Formula; Space group; Case; lab value; Method; Remark; Work function Φ [eV]
Sn; Cmce; (001) surface, 6.5 Å film; Sn (β, tetragonal, I41/amd): work function 4.38 eV (photoelectric); PBEsol; -; 4.16
Ag; -; (001)-oriented film, thickness of about 8 Å, with substitution of the outermost Ag by Pd; -; PBE; -; 5.05
fcc Cu(110) surface; -; d_slab = 14.2 Å; work function 4.5 eV (single crystal, (110) face, angle-resolved photoemission); PBE; -; 4.35
IrPtGe2; Pmn21; (100) surface, 5.5 Å film; -; PBEsol; -; 4.78
NiFe; R-3m; (10-10) surface, 5.8 Å film; -; PBE; -; 4.55
CaSi; -; (001)-oriented film, thickness of about 10 Å, with substitution of the outermost Ca by Sr; -; r²SCAN; -; 2.87
pyrite CuS2(001) surface; -; d_slab = 8.6 Å; -; PBE; -; 5.01
CoAg(11-20) surface; No. 187; d_slab = 6.7 Å; -; r²SCAN; -; 4.33
WTi3C4(11-20) surface; No. 166; d_slab = 4.6 Å; -; PBEsol; -; 4.17
MoCo2B4(100) surface; No. 71; d_slab = 4.5 Å; -; PBE; -; 5.14
orthorhombic NiSi(100) surface; No. 62; d_slab = 7.7 Å; NiSi (Pnma): work function 4.82 eV; PBEsol; -; 4.90
rock-salt HfN(110) surface; No. 225; d_slab = 6.4 Å; HfN (Fm-3m): work function 3.7 eV; PBE; -; 3.57
η-AuSn4(001) surface; No. 68; d_slab = 10.0 Å; -; PBEsol; -; 4.28
L12 TiCo3; Pm-3m; (111) surface, 8.2 Å film; -; PBEsol; -; 4.92
orthorhombic WP2(010) surface; -; d_slab = 11.2 Å; -; RPBE; -; 4.87
WHfO4(100) surface; No. 47; d_slab = 7.6 Å; -; PBE; -; 3.58
delafossite PdCoO2(11-20) surface; No. 166; d_slab = 7.2 Å; PdCoO2 (R-3m): work function 7.8 eV (single crystal, (0001) face, scanning tunnelling microscopy); PBE; -; 4.68
FePtGa2(110) surface; No. 123; d_slab = 10.5 Å; -; PW91; doubtful; 4.77
ThPd(001) surface; No. 62; d_slab = 8.7 Å; -; r²SCAN; -; 3.03
WN(10-10) surface; No. 186; d_slab = 10.0 Å; WN (phase not stated): work function 5 eV (capacitor top electrode material); LDA; -; 5.07
ordered Hf0.25Ti0.75N(010) surface; No. 12; d_slab = 7.6 Å; -; r²SCAN; -; 3.03
WC-type MoP(11-20) surface; -; d_slab = 9.6 Å; -; PBEsol; -; 4.63
ordered NiGe0.5Si0.5(100) surface; No. 31; d_slab = 8.4 Å; -; PBEsol; -; 4.81
fcc Al(311) surface; -; d_slab = 3.6 Å; Al (α-Al, fcc, Fm-3m): work function 4.28 eV; WC; -; 4.47